SiPb (space group I-4m2) by DFT-PBEsol (remark: doubtful: the cell is unstable against strain in DFT) -> stiffness matrix element C11 57.59 GPa, stiffness matrix element C12 90.98 GPa, stiffness matrix element C13 39.86 GPa, stiffness matrix element C33 94.12 GPa, stiffness matrix element C44 21.57 GPa
Li2NbBiO6 (space group R-3), biaxially strained by +1.5% in the (0001) plane by DFT-PBE -> static dielectric constant ε0 55.3
Bi3ScO6 (space group P3m1) by HSEsol -> calculated energy gap 2.33 eV
HInO2 (space group Pmn21) by GW (G₀W₀@PBE) -> calculated energy gap 3.00 eV; vs experiment: optical gap 3.7 eV (at an unstated temperature, by diffuse reflectance, on a powder)
W3O5Se4 (space group Amm2), at 0.5 GPa by rev-vdW-DF2 -> maximum first-shell bond length around tungsten 1.951 angstrom, relative volume change -1.577 %
CaF2-type CoSi2, biaxially strained by -3% in the (001) plane by GFN1-xTB (tight binding) -> strain energy Es 11.23 meV atom⁻¹, average of the two in-plane principal stresses (tension taken as positive) -4.038 GPa
PtNi2GeSi2 (space group Pmm2) by DFT-PBEsol -> density of states N(E) averaged over approximately EF ± 0.4 eV 0.267 states/eV per atom, GH 58.04 GPa, VRH Young's modulus 156.9 GPa
In2AlPSb2 (space group C2/m) by DFT-PBE -> ΔEf 0.03 eV atom⁻¹
Li2SbOF5 (space group P31) by SevenNet-l3i5+D3(BJ) (machine-learned potential) -> ΔEf -2.50 eV atom⁻¹
rock-salt NaH by DFT (r2SCAN) -> static dielectric constant ε0 8.6
RhPd (space group P4/mmm), under uniaxial strain of -2.4% in the [110] direction by MACE-MPA-0 (machine-learned potential) (remark: without LO-TO splitting) -> ω_max(Γ) 190 cm⁻¹
β-NaS (space group P63/mmc) by DFT-PBEsol -> calculated energy gap 1.18 eV
CdNi3O4 (space group Pm-3m), under uniaxial strain of -0.5% in the [111] direction by CHGNet 0.3.0 (machine-learned potential) -> strain energy Es 0.099 meV atom⁻¹, uniaxial stress (+ tensile, − compressive) -0.605 GPa
TiSiO4 (space group Cmmm) by mBJ -> calculated minimum direct band gap 2.263 eV
Ni3Cu3Sn2 (space group R-3m) by DFT (r2SCAN) -> density of states N(E) averaged over approximately EF ± 0.2 eV 0.395 states/eV per atom
SnSi9 (space group I-4) by GFN1-xTB (tight binding) -> hole conductivity effective mass (directional harmonic mean) 0.274 mₑ, GH 43.45 GPa, VRH Young's modulus 111.5 GPa, stiffness matrix element C11 135.4 GPa, stiffness matrix element C12 56.50 GPa
CoNiGeO4 (space group C2/m) by PBE+U -> magnetic moment 0.00 μ_B/atom
Li2TaNbO6 (space group R-3), under uniaxial strain of +2% in the [1-100] direction by SevenNet-0 (machine-learned potential) -> strain energy Es 2.414 meV atom⁻¹, uniaxial stress (+ tensile, − compressive) 3.531 GPa
TiW2NbO8 (space group Pmmm), under uniaxial strain of +3% in the [010] direction by DFT (r2SCAN) -> maximum first-shell bond length around tungsten 2.050 angstrom, average lateral strain -0.624 %
FeGe2V2O8 (space group P21/c) by PBE+U -> ΔEf -2.18 eV atom⁻¹
PtGe4Se3Te2 (space group R3m) by DFT-PBEsol -> density of states N(E) averaged over approximately EF ± 0.2 eV 0.575 states/eV per atom
AlRu (space group Pm-3m), with the lattice vectors of AlNi by DFT (r2SCAN) -> calculated energy gap 0.00 eV; vs experiment: unstrained AlRu (Pm-3m): band gap 0 eV (metallic, no gap)
SnGeSi4P8 (space group Pm) by DFT-PBE -> density of states N(E) averaged over approximately EF ± 0.4 eV 0.167 states/eV per atom
Ge3Si5 (space group Cmm2), under uniaxial strain of -1.6% in the [010] direction by DFT (LDA) -> calculated energy gap 0.26 eV